Calculated properties

* Co₄Be₃B (cobalt beryllium boride) (Im3̄m): DFT-PBE heat of formation -0.31 eV per atom
* LiEuCdGe (F-43m): DFT-r2SCAN heat of formation -0.26 eV per atom
* Ca4P2Te (C2/m): DFT-HSE06 heat of formation -1.36 eV per atom
* Co2CrCl6 (C2/m): r²SCAN+U+rVV10 heat of formation -1.14 eV per atom
* nitrogen(IV) oxide (P3₁): r²SCAN+D4 heat of formation -0.13 eV per atom
* Tl₂P₂S₆ (Immm): r²SCAN+rVV10 heat of formation -0.42 eV per atom
* La2NiCrO6 (P21/c): r²SCAN+U heat of formation -2.86 eV per atom
* ErFe4P2 (P42/mnm): DFT-r2SCAN heat of formation -0.66 eV per atom
* Bi₂GaAlO₆ (bismuth gallium aluminum oxide) (R3): r²SCAN+rVV10 heat of formation -2.03 eV per atom
* YFe₄Al₄Si₄ (yttrium iron aluminum silicide) (I4/mmm): DFT-r2SCAN heat of formation -0.34 eV per atom
* NiMo₂O₆ (nickel molybdenum oxide) (Pnnm): r²SCAN+U heat of formation -1.84 eV per atom
* LiInW2O8 (C2/c): DFT-HSE06 heat of formation -2.09 eV per atom
* pyrochlore yttrium dititanate: r²SCANh heat of formation -3.68 eV per atom [experiment: formation enthalpy = -3870 kJ/mol (powder, 298.15 K, oxide melt solution calorimetry)]
* CsAlTiO₄ (cesium aluminum titanium oxide) (C2/m): r²SCAN+rVV10 heat of formation -3.09 eV per atom
* N4H9I3 (R3m): r²SCAN+D4 heat of formation -0.10 eV per atom
* Pb₂Fe₂O₅ (lead iron oxide) (Fdd2): r²SCAN+U heat of formation -1.44 eV per atom